According to DFT-r2SCAN, tetragonal Ba3Ca4 (space group I4/mmm) has a lattice constant a of 4.814 Å, a lattice constant c of 31.51 Å, a density of 2.602 g/cm³, a mean distance to the nearest neighbour of 3.992 Å and a shortest distance between two atoms of 3.904 Å. At the AM05 level, tetragonal FeNi4 (space group I4/m) shows a calculated band gap of 0.00 eV. According to MACE-MPA-0 (machine-learned potential), the (001) surface of NaMnSi2O6 (space group C2/c) (10.4 Å film) has a surface energy of 0.95 J/m². According to optB86b-vdW, 1T-NbTe2 (space group P-3m1) has a density of states within about 0.4 eV of the Fermi level of 0.617 states/eV per atom. According to DFT-HSE06, the (1 0 0) tetragonal CdZn2SSe2 surface (space group I-4m2) (thickness t = 6.0 Å) has a surface energy of 0.39 J/m². According to r²SCAN+D3(BJ)-ATM, rhombohedral Cd5HgSbSe5 (space group R3) (pair in the close arrangement) has an interaction energy of the pair (negative for attraction) of -0.824 eV. According to DFT-r2SCAN, tetragonal SrCaIr2Si2 (space group P4mm) has a density of states within about 0.4 eV of the Fermi level of 0.443 states/eV per atom. According to LAK, a neutral Al vacancy defect (VAl) (next to 6 Al and 6 Zr) in trigonal HfZr3Al2C2 (space group P3m1) (32-atom supercell, elemental reference states) (remark: doubtful: it includes the strain energy of another functional's geometry) has a formation energy of 2.68 eV. According to DFT-HSE06, As substituting for C in AgBC4N4 (space group P-43m) (1 in 16) (remark: doubtful: a hybrid seldom loses a moment, so this one has probably kept a false state from its start) has a calculated widest gap near the Fermi level of 2.632 eV, a calculated gap between filled and empty levels of 0.000 eV, a net spin moment of the cell of 0.000 μB and a largest spin moment on one atom of 0.000 μB. According to DFT-HSE06, N substituting for S (NS) in tetragonal K2Li2SSe (space group P4mm) (on 1 of 4 sublattice sites) has a calculated widest gap near the Fermi level of 2.013 eV, a calculated gap between filled and empty levels of 2.013 eV, a net spin moment of the cell of 1 μB and a largest spin moment on one atom of 0.709 μB. At the DFT-PBEsol level, tetragonal Ba4Zn4N (space group I4/mmm) shows a density of states within about 0.4 eV of the Fermi level of 0.702 states/eV per atom. At the r²SCAN+D3(BJ) level, a neutral S vacancy defect (VS) in monoclinic Se2S (space group P21) (simulation box of 48 atoms) shows a mean outward shift of the defect site's first shell of neighbours of -0.318 Å and a largest shift of a host atom of 0.571 Å. At the DFT-r2SCAN level, monoclinic Zn3Se2Te (space group Cc) shows a calculated band gap of 1.71 eV. According to DFT (LDA), the (1 0 0) orthorhombic MgNiSn2 surface (space group Cmmm) (thickness t = 11.5 Å) has a density of states within about 0.2 eV of the Fermi level of 0.526 states/eV per atom. According to DFT-HSE06, the (100) surface of Li3NbO4 (space group I4/mmm) (8.2 Å film) has a surface energy of 0.35 J/m². According to rev-vdW-DF2, a freestanding sheet of monoclinic BiInSb2Te6 (space group Pm) (N = 2 layers) (remark: doubtful) has an ionization energy of 5.11 eV. At the vdW-DF-cx level, a neutral C interstitial in Rh3IrGe4 (space group Pm) (32-atom cell) shows a density of states within about 0.4 eV of the Fermi level of 0.302 states/eV per atom. At the MACE-MPA-0 (machine-learned potential) level, a neutral Te vacancy (site 1 of 2) in Pt5S2Se6Te2 (space group Cm) (30-atom cell, from the pure elements) (remark: doubtful: it includes the strain energy of another functional's geometry) shows a formation energy of 1.17 eV. According to r²SCAN+D3(BJ)-ATM, the (0 1 0) orthorhombic Ti5Nb surface (space group Amm2) (thickness t = 6.5 Å) has a density of states within about 0.2 eV of the Fermi level of 1.472 states/eV per atom. According to DFT-PBEsol, a neutral S vacancy defect (VS) (site 3 of 3) in monoclinic WSn3S5Se3 (space group Cm) (simulation box of 24 atoms) has a density of states within about 0.4 eV of the Fermi level of 0.120 states/eV per atom. According to DFT-HSE06, a neutral W vacancy defect (VW) in cubic Ti2WAl (space group Fm-3m) (simulation box of 32 atoms) (remark: doubtful: the average over energy may be far from the value at the Fermi level itself, and can even change the other way) has a density of states within about 0.4 eV of the Fermi level of 0.509 states/eV per atom. At the r²SCAN+SOC level, the (1 0 0) monoclinic HfAu5 surface (space group C2/m) (thickness t = 13.2 Å) shows a work function of 5.00 eV. According to HSEsol, Se substituting for S (site 2 of 3) in In2S3 (space group Pbam) (1 in 24) has a calculated widest gap near the Fermi level of 1.984 eV and a calculated gap between filled and empty levels of 1.984 eV. Experiment gives undoped In2S3 (beta, tetragonal, I41/amd) a band gap of 2.0 eV (single crystal, optical absorption). At the DFT-r2SCAN level, Mo substituting for Ti (MoTi) (site 3 of 3) in tetragonal Ti5Ir3 (space group P4/mmm) (on 1 of 20 sublattice sites) shows a density of states within about 0.4 eV of the Fermi level of 0.755 states/eV per atom. According to r²SCAN+D3(BJ), neutral antisite Zr on the W sublattice (ZrW) in monoclinic Zr2WMoC4 (space group P2/m) (32-atom supercell, elemental reference states) has a formation energy of -1.77 eV. At the PET-OMAD-S (machine-learned potential) level, the (1 0 0) orthorhombic CaHOF surface (space group Pmn21) (thickness t = 7.0 Å) shows a surface energy of 0.75 J/m². According to DFT-HSE06, S substituting for N (SN) (site 1 of 2) in trigonal In3N2As (space group P3m1) (on 1 of 8 sublattice sites) has a density of states within about 0.4 eV of the Fermi level of 0.103 states/eV per atom. At the SevenNet-l3i5 (machine-learned potential) level, monoclinic hafnium germanate (HfGeO4) (space group P21/c) shows a volume of 11.2 Å³ per atom. Experiment gives HfGeO4 (I41/a) a volume of 10.34 Å³/atom (diffraction). At the DFT-PBEsol level, In substituting for Cu (InCu) (site 2 of 2) in famatinite Cu3SbS4 (space group I-42m) (on 1 of 12 sublattice sites) shows a substitution energy of 0.04 eV. According to DFT-r2SCAN, the (10-10) surface of Pb5SnS4Se2 (space group P-3m1) (3.6 Å film) has a mean distance to the nearest neighbour of 2.684 Å, a distance between the film's outermost nuclei of 4.917 Å and a shortest distance between two atoms of 2.551 Å. According to DFT-PBEsol, P substituting for Te (site 1 of 2) in Ag2Ga2STe3 (space group C2) (1 in 12) (remark: doubtful: the moment doesn't fit the electron count, so bands are partly filled on this k-mesh) has a calculated widest gap near the Fermi level of 0.428 eV and a calculated gap between filled and empty levels of 0.000 eV. According to DFT-PBEsol, the (001) surface of SrY2F8 (space group C2) (5.1 Å film) has a surface energy of 0.48 J/m².